DFT results

DFT (PBE) gives C15 HfZn2 [Fd-3m] (remark: doubtful: it includes the strain energy of another functional's geometry) a formation energy per atom of -0.2 eV atom⁻¹.
PET-OMat-S (machine-learned potential) gives Ni2PAsS2 [P21] (+2% biaxial strain in the (001) plane) a cell volume per atom of 15 Å³ per atom.
AIREBO (force field) gives C [Fd-3m] (+1% biaxial strain in the (111) plane, other dimensions held) a lowest optical phonon frequency at Γ (imaginary shown as negative) of 1583 cm^-1.
DFT (PBEsol) predicts that NaLi2CuO2 [I4mm] (remark: doubtful) has a directional harmonic mean hole mass ⟨1/m_h*⟩⁻¹ of 2.268 m0.
rVV10 gives SnPtSe4 [P-3m1] a density of states N(E) averaged over approximately E_F ± 0.2 eV of 0.186 states/eV per atom.
DFT (PBEsol) predicts that L10 iron palladium has a total magnetic moment per atom of 1.6 Bohr magnetons per atom. When FePd (alloy, Fm-3m) is measured, the saturation moment per atom is 1.685 μB (magnetic induction).
PET-OMat-S (machine-learned potential) gives La2AlFeO6 [P4/mmm] an isotropic shear modulus μ (Hill approximation) of 108.9 GPa, a VRH-averaged elastic modulus E of 254.3 GPa, a C11 of 253.7 GPa, a C12 of 65.06 GPa, a C13 of 60.53 GPa and a C33 of 270.4 GPa.
SCAN gives Ti4NbN5 [R-3m] a density of states N(E) averaged over approximately E_F ± 0.2 eV of 0.397 states/eV per atom.
optB88-vdW gives Re2S3Se [P3m1] a formation energy per atom of -0.4 eV atom⁻¹.
PBE0 gives In3GaN4 [P-43m] a calculated electronic band gap of 1.7 eV.
PBE+D3(BJ) predicts that Cu2SnP2Cl2 [Fmm2] (-1.2% uniaxial strain along [001]) has a d_max from P to its first coordination shell of 2.246 angstrom and an average Poisson strain of 0.264 %.
TPSS predicts that RuPdNiSi6 [I4mm] has a calculated electronic band gap of 0.0 eV.
DFT (PBEsol) predicts that VW2 [Fmmm] (-0.8% biaxial strain in the (001) plane) has a cell volume per atom of 15 Å³ per atom.
PET-OMAD-S (machine-learned potential) gives rutile WO2 [P42/mnm] a C44 of 127.5 GPa and a ν (Hill average) of 0.296.
r2SCAN meta-GGA predicts that cadmium metasilicate (CdSiO3) [Imm2] has a D_calc of 6.423 g/cm^3, an average nearest-neighbor distance of 1.857 angstrom, a lattice parameter a of 2.793 angstrom, a unit-cell edge length b of 11.45 angstrom, a length of lattice vector c of 6.096 angstrom and a ⟨d⟩ from the Cd site to its 4 NNs of 2.207 angstrom. Experiment gives CdSiO3 (orthorhombic) a density of 4.93 g/cm³ (298 K).
HSE06@PBE predicts that SnGeN2 [Ima2] (+3.6% shear strain between [001] and [100]) has a calculated lowest direct bandgap of 2.034 eV.
DFT (PBEsol) gives NiCuAl [F-43m] a D_calc of 5.977 g/cm^3, an average nearest-neighbor distance of 2.379 angstrom, a lattice parameter a of 5.494 angstrom and a ⟨d⟩ from the Ni site to its 4 NNs of 2.379 angstrom.
r2SCAN meta-GGA predicts that HfZr3Se8 [I-42m] has a directional harmonic mean hole mass ⟨1/m_h*⟩⁻¹ of 0.393 m0.
DFT (PBEsol) predicts that CrVBi2 [P-3m1] (+0.8% biaxial strain in the (0001) plane) has a density of states N(E) averaged over approximately E_F ± 0.2 eV of 0.964 states/eV per atom, a spin polarisation in the vicinity of the Fermi level of 58.96 %, a maximum site-projected spin moment of 2.980 μB, an elastic strain energy of 0.861 meV/atom and a mean in-plane normal stress in the tension-positive convention of 0.791 GPa.
DFT (PBE) predicts that AlN [P63/mmc] (started as NiAs type) (remark: doubtful) has a lowest optical phonon frequency at Γ (imaginary shown as negative) of 183.1 cm^-1.
SevenNet-0 (machine-learned potential) predicts that Hf4PtZn [C2/m] has a lowest optical phonon frequency at Γ (imaginary shown as negative) of 42.21 cm^-1.
DFT (PBE) gives CaCu5-type LaCo5 [P6/mmm] a total magnetic moment per atom of 1.1 Bohr magnetons per atom. In experiments on it, the saturation moment per atom is 1.18 μB (CaCu5 type).
WC predicts that Pt2SeTe3 [Pm] has a density of states N(E) averaged over approximately E_F ± 0.4 eV of 0.345 states/eV per atom.
DFT (PBE) gives SiGe [I-4m2] a cell volume per atom of 22 Å³ per atom.